AlB5N5P (space group P3m1); r2SCAN+D3(BJ); cell volume per atom 10.3 Å^3/atom
Ge2SbInTe5 (space group P3m1); LDA; cell volume per atom 28.2 Å^3/atom
VNiI2F (space group C2/m); MACE-MPA-0 (machine-learned potential) (remark: doubtful: it relaxed to a cell whose proportions differ from the given one's by over 8%); cell volume per atom 26.4 Å^3/atom
InGa5NSb5 (space group Pmm2); PET-OMat-S (machine-learned potential); cell volume per atom 27.2 Å^3/atom
In3GaSe4 (space group Cmmm); PBEsol; cell volume per atom 23.6 Å^3/atom
EuFe4Al8 (space group I4/mmm); PBE+U; cell volume per atom 15.0 Å^3/atom
Ni2SSe (space group P3m1); rev-vdW-DF2; cell volume per atom 16.6 Å^3/atom
rock-salt CaO; optB88-vdW; cell volume per atom 14.0 Å^3/atom; vs measured: volume = 13.94 Å³/atom (298 K, diffraction)
NaCuH2O2 (space group Pccm); PBE+D3(BJ) (remark: doubtful: it relaxed to a cell whose proportions differ from the given one's by over 8%); cell volume per atom 9.0 Å^3/atom
AgCrZrTe4 (space group P2/m); PBEsol; cell volume per atom 27.3 Å^3/atom
MnI2 (space group C2/m); rev-vdW-DF2; cell volume per atom 32.7 Å^3/atom
Ta5TiN3 (space group Cm); PET-OMAD-S (machine-learned potential); cell volume per atom 12.9 Å^3/atom
MnSiN2 (space group Pna2_1), ε_biax = +1% in the (010) plane; PBEsol; cell volume per atom 10.5 Å^3/atom; vs measured: unstrained MnSiN2 (Pna21): volume = 10.89 Å³/atom (diffraction)
GaAl3O6 (space group R3); PBE; cell volume per atom 9.0 Å^3/atom
hexagonal WN (space group P-6m2); PBEsol; cell volume per atom 10.0 Å^3/atom; vs measured: volume = 10.23 Å³/atom (diffraction)
Na5NiO4 (space group Pmn2_1); PBE+U; cell volume per atom 14.2 Å^3/atom; vs measured: Na5NiO4 (Pbca): volume = 13.64 Å³/atom (diffraction)
GeSb2Se2Te2 (space group Pmm2); optB88-vdW; cell volume per atom 30.8 Å^3/atom
B2AsSb (space group R3m); PET-OMat-S (machine-learned potential); cell volume per atom 16.2 Å^3/atom
TiSi (space group Cmmm), +1.2% biaxial strain in the (100) plane; PET-OMAD-S (machine-learned potential); cell volume per atom 14.2 Å^3/atom
ScGa2AlO6 (space group R3); PBE; cell volume per atom 10.2 Å^3/atom
CaFCl (space group P6_3/mmc), +1.5% [1-100] uniaxial strain; PET-OMAD-S (machine-learned potential); cell volume per atom 17.8 Å^3/atom; vs measured: unstrained CaFCl (P4/nmm): volume = 17.23 Å³/atom (diffraction)
HfTi3Si4 (space group Pmmm), -1.5% [001] uniaxial strain; MACE-MPA-0 (machine-learned potential); cell volume per atom 15.3 Å^3/atom
Na5InGe2 (space group P21/m); PBEsol; cell volume per atom 27.6 Å^3/atom
AlP2N3 (space group C2/m); LDA; cell volume per atom 11.7 Å^3/atom